With r2SCAN meta-GGA, we obtain for Mo7Rb2O22 in P1, triclinic a formation energy of -2.10 eV/atom. With r2SCAN meta-GGA, we obtain for Ga3Ti5 in P63/mcm, hexagonal a volume of 16.4 Å³/atom. Measurements on it find a volume of 16.55 Å³/atom (diffraction).